vdW-DF-cx run on SbAs in Pnma, No. 62 finished: volume = 26 Å³ per atom [lab value: SbAs (R-3m): volume 25.35 Å³/atom (diffraction)]
r2SCAN run on La2O2(C4O4) in C2/m, No. 12 finished: calculated band gap = 2.9 eV
r2SCAN run on BaAg2Sn2 in I4/mmm, No. 139 finished: highest vibration at Γ, without the longitudinal shift = 152 cm⁻¹, lowest optical vibration = 16 cm⁻¹, frequency of Ba in step with its own copies = 79 cm⁻¹
r2SCAN run on CoSn2 in I4/mcm, No. 140 finished: formation energy = 0.1 eV per atom
r2SCAN run on SbAsO4 in I41, No. 80 finished: volume = 13 Å³ per atom [lab value: SbAsO4 (P21/m): volume 14.65 Å³/atom (diffraction)]
PBEsol run on La5ThIn2 in P4/mmm, No. 123 finished: logarithmic mean energy of the phonons that couple = 7.5 meV, London penetration depth without defects = 85 nm, coherence length without defects = 18 nm, spread of the superconducting gap over the Fermi surface = 22 %, product of λ and the phonons' mean square energy = 93 meV², depairing current density without defects = 78 MA/cm²
r2SCAN run on CaBeSiO4 in Cc finished: formation energy = -3.2 eV per atom
HSE06 with spin-orbit coupling run on SrAu4As2 in R-3m, No. 166 finished: band gap by HSE06 with spin-orbit coupling = 0.00 eV, topological band gap by HSE06 = 0.00 eV
r²SCAN+rVV10 run on Cd5Te4Cl2 in R3m, No. 160 finished: calculated band gap = 1.2 eV
Boltzmann equation in r²SCAN run on Cs3GaS3 in C2/m, No. 12, temperature: 300 finished: mean lattice thermal conductivity at 300 K by the Boltzmann equation in r2SCAN = 0.57 W/(m K)
r2SCAN run on PbPdO2 in Imma finished: density = 9.43 g/cm³, energy above competing phases = -3 meV/atom, cohesive energy = 4.08 eV/atom
r²SCAN+D4 run on Te2SeO7 in P-1, No. 2 (remark: without LO-TO splitting) finished: highest zone-center phonon frequency = 997 cm⁻¹